Simulation summary

At the SCAN+rVV10 level, hexagonal SiSn in P63mc, #186 shows a mean atomic volume of 27 Å³ per atom.

According to BEEF-vdW, cooperite (PtS) (under uniaxial strain of -1% in the [100] direction) has a mean atomic volume of 19 Å³ per atom. Experiment gives unstrained PtS (P42/mmc) a volume of 18.36 Å³/atom (diffraction).

At the PBEsol level, orthorhombic CsNaC2 in Pmmn, #59 shows a mean atomic volume of 23 Å³ per atom.

According to vdW-DF-C09, orthorhombic TiHfWC3 in Imm2, #44 has a mean atomic volume of 11 Å³ per atom.